Formula & Symmetry & Functional & Remark & Formation energy per atom [eV/atom] & experimental value \\
\hline
Hf2TaInC & P4/mmm & PET-OMat-S (machine-learned potential) & - & -0.37 & - \\
SrMg2Rh & R3m & WC & doubtful: it includes the strain energy of another functional's geometry & -0.21 & - \\
A15 Ta3Si & - & HSE06 & - & -0.33 & Ta3Si (P42/n): formation enthalpy = -154 kJ/mol, or -0.399 eV/atom (298 K) \\
HfAlSi & P-62m, no. 189 & SG4 & - & -0.55 & - \\
YNaOS & R-3m, no. 166 & r2SCAN & - & -2.58 & - \\
Zr4GaO2S & P-6m2 & HSE06 & - & -1.73 & - \\
Mg2Pt & C2/c, no. 15 & PBEsol & - & -0.59 & Mg2Pt (I4/mcm): formation enthalpy = -196 kJ/mol (at 298 K, by solution calorimetry) \\
SrGeP2 & I-42d, no. 122 & HSE06 & - & -0.62 & - \\
CaAgIn2 & R3m, no. 160 & WC & - & -0.28 & - \\
K2BaMoWO8 & R3m, no. 160 & optB86b-vdW & doubtful: it includes the strain energy of another functional's geometry & -2.54 & - \\
PdCu & R-3m, no. 166 & HSE06 & doubtful: it includes the strain energy of another functional's geometry & -0.17 & PdCu (Pm-3m): formation enthalpy = -25.3 kJ/mol, or -0.131 eV/atom \\
CaZnVO4 & Imma, no. 74 & HSE06 & - & -2.35 & - \\
Ta5Zn & P-62m, no. 189 & PET-MAD-S 1.6 (machine-learned potential) & - & 0.23 & - \\
PdAg3N & Pm-3m, no. 221 & SevenNet-l3i5 (machine-learned potential) & - & 0.57 & - \\
In3BN2P2 & P-4m2, no. 115 & PET-OMAD-S (machine-learned potential) & - & 0.02 & - \\
CdHg3Se3Te & R3m, no. 160 & PBEsol & - & -0.26 & - \\
LaLu4AgS8 & R3m & PET-OMat-S (machine-learned potential) & - & -1.82 & - \\
KInCl4 & I-4, no. 82 & LDA & - & -1.55 & - \\
MgScNi & I4mm, no. 107 & PET-OMat-S (machine-learned potential) & - & -0.26 & - \\
In2Al3PAs4 & I-4m2, no. 119 & rVV10 & doubtful: it includes the strain energy of another functional's geometry & -0.37 & - \\
MoVCu2Ge4 & P4mm, no. 99 & PET-OMAD-S (machine-learned potential) & - & -0.15 & - \\
Lu3CuO6 & P-1, no. 2 & WC & doubtful: it includes the strain energy of another functional's geometry & -2.90 & - \\
MnFe2Ga3 & Cmmm, no. 65 & r2SCAN & - & -0.16 & - \\
Ba6SSe3Te2 & C2/m & PET-OMAD-S (machine-learned potential) & - & -1.93 & - \\
CsRb2NbSe3Te & Cm & vdW-DF3-opt2 & - & -1.06 & - \\
TiLiB & Cmcm, no. 63 & PBEsol & - & -0.38 & - \\
Au2Al2Se3S & P1, no. 1 & r2SCAN & - & -0.65 & - \\
Ca3AsIBr2 & P4/mmm & PBEsol & - & -1.78 & - \\
TiRu3C & Pm-3m, no. 221 & LAK & - & -0.28 & - \\
Zn2SiGePAs3 & P1, no. 1 & WC & - & -0.13 & - \\
magnesium titanate (MgTiO3) & Cmc21, no. 36 & PBEsol & - & -2.95 & MgTiO3 (geikelite, R-3): formation enthalpy = -1572.8 kJ/mol (298.15 K) \\
TaRuNi4 & F-43m, no. 216 & LDA & doubtful: it includes the strain energy of another functional's geometry & -0.21 & - \\